Measurements on unstrained CdCr2S4 (Fd-3m) find a volume of 19.05 Å³/atom (diffraction). With PET-OMat-S (machine-learned potential), we obtain for spinel cadmium chromium sulfide (under biaxial strain of +0.75% in the (001) plane) an atomic volume of 19.7 Å³ per atom.